First-principles data

formula, symmetry, case, functional, result, experimental value
Sc2GeSnO6, R3, -, DFT-PBEsol, lowest Γ-point phonon frequency excluding acoustic modes (imaginary reported as negative) 98.75 1/cm; mean high-frequency relative permittivity 5.637; zero-frequency electronic refractive index (directional average) 2.374; birefringence Δn (ne − no) -0.060, -
Rb₂KTeH, P4/mmm, uniaxial strain ∥ [100]: +1%, r2SCAN+D3(BJ)-ATM, lowest Γ-point phonon frequency excluding acoustic modes (imaginary reported as negative) 42.98 1/cm; mean high-frequency relative permittivity 3.588; zero-frequency electronic refractive index (directional average) 1.894, -
CaMnRhP2, I-4m2, -, DFT (r2SCAN), lowest Γ-point phonon frequency excluding acoustic modes (imaginary reported as negative) 172.8 1/cm, -
Mg₅Y, Cmmm, +1.2% shear deformation between [001] and [100], hybrid DFT (HSE06), lowest Γ-point phonon frequency excluding acoustic modes (imaginary reported as negative) 138.4 1/cm, -
post-perovskite MgSiO₃, -, -, DFT (r2SCAN), lowest Γ-point phonon frequency excluding acoustic modes (imaginary reported as negative) 206.7 1/cm; mean high-frequency relative permittivity 3.183; zero-frequency electronic refractive index (directional average) 1.784, "MgSiO3 (Pbca): electronic permittivity 2.66 (along c, 60 K, polarised infrared reflectance); MgSiO3 (clinoenstatite): refractive index 1.66 (at 589 nm, single value)"
AuPd₂Sn, P4/mmm, -, PET-OMat-S (machine-learned potential), lowest Γ-point phonon frequency excluding acoustic modes (imaginary reported as negative) 73.96 1/cm, -
Pb₃SnS₄, C2/m, biaxially strained by +1.5% in the (001) plane, SevenNet-l3i5 (machine-learned potential), lowest Γ-point phonon frequency excluding acoustic modes (imaginary reported as negative) -59.01 1/cm, -
In2Sc2AlN5, R3m, on the lattice of Y2Sc2AlN5, DFT-PBEsol, lowest Γ-point phonon frequency excluding acoustic modes (imaginary reported as negative) 80.05 1/cm, -
Mg₃MoP₄, Pmn2₁, uniaxial strain ∥ [100]: +1%, PET-OMAD-S (machine-learned potential), lowest Γ-point phonon frequency excluding acoustic modes (imaginary reported as negative) 49.07 1/cm, -
GaB₃Sb₂As₂, Cm, uniaxial strain ∥ [010]: -2%, DFT-PBEsol, lowest Γ-point phonon frequency excluding acoustic modes (imaginary reported as negative) 51.44 1/cm, -
Rh₂CuAl₃, Cmmm, -, HISS, lowest Γ-point phonon frequency excluding acoustic modes (imaginary reported as negative) 76.21 1/cm, -
BaSrS₂O₆, R-3, -, HISS, lowest Γ-point phonon frequency excluding acoustic modes (imaginary reported as negative) 44.57 1/cm, -